Calculated properties

With r²SCAN+SOC, we obtain for Ga4AlSb4As in I-4m2 a formation energy per atom of -0.3 eV per atom.

Calculations on Au$_3$Sn in P6$_3$/mmc with optPBE-vdW yield a DOS within ~0.2 eV of E$_F$ of 0.309 states/eV per atom.

Measurements on unstrained CdSe (P63mc) find an electron mobility of 650 cm²/(V s) (295 K) and a hole mobility of 40 cm²/(V s) (300 K, Hall mobility, Hall effect). Calculations on wurtzite CdSe in P6$_3$mc (ε_[11-20] = -1.5%, uniaxial) with PBEsol on HSE06 bands with spin–orbit coupling yield a directionally averaged electron mobility at 300 K of 731.9 cm²/Vs, an electron mobility along the stress direction at 300 K of 719.6 cm²/Vs, a mean electron mobility transverse to the applied stress at 300 K of 738.0 cm²/Vs, a Tr(μ$_h$)/3 at T = 300 K of 47.45 cm²/Vs, a μ$_h$ along the stress axis at 300 K of 75.01 cm²/Vs and a μ$_p$ (⊥ stress, avg., 300 K) of 33.67 cm²/Vs.

Calculations on LaNdIn2O2 in Imma with PBEsol+SOC yield a net magnetic moment μ of 0.5 μ_B/atom.